DFT results

| crystal | symmetry | system | method | remark | result | observed |
|---|---|---|---|---|---|---|
| CoNiCu | P3m1, trigonal | -2.4% uniaxial strain along [11-20] | DFT-PBE | - | cell length a 2.508 Å; c-axis lattice parameter 6.235 Å; crystallographic density D_x 9.016 g cm⁻³; mean NN distance 2.443 Å; d_min(Co–first shell) 2.443 Å; longest Co bond length in the first coordination shell 2.568 Å | - |
| NaLi2CuHfSe4 | P-42m, tetragonal | - | DFT-HSE06 | - | calculated E_g (direct) 3.612 eV | - |
| Ba3SrNb2O9 | P6_3/mmc, hexagonal | -0.75% uniaxial strain along [1-100] | DFT-PBEsol | - | V/N 16.4 Å³/atom | unstrained Ba3SrNb2O9 (P63/mmc): volume = 16.33 Å³/atom (diffraction) |
| SiGe | P63mc | -4.5% biaxial strain in the (0001) plane, other dimensions held | Tersoff (force field) | without LO-TO splitting | highest Γ-point phonon frequency 578 cm^-1 | Si0.5Ge0.5 (diamond-type random alloy, Fd-3m): highest zone-centre phonon = 490 cm⁻¹ (film, 300 K, Raman scattering) |
| Ti3Al3C5 | P6_3/mmc, hexagonal | +2% biaxial strain in the (0001) plane | DFT-r2SCAN | - | out-of-plane strain ε_⊥ for the (0001) orientation -0.982 % | - |
| Si | - | sheet | PBE+D3(BJ) | - | mean in-plane stiffness (2D Young's modulus) 72.51 N/m | - |
| ordered Zr0.5Ti0.5N | Pmmn, orthorhombic | - | PET-OMat-S (machine-learned potential) | - | ΔE_f -1.67 eV per atom | - |
| TaW5CN5 | P3m1, trigonal | - | PET-OMAD-S (machine-learned potential) | - | bulk modulus B_0 274 GPa | - |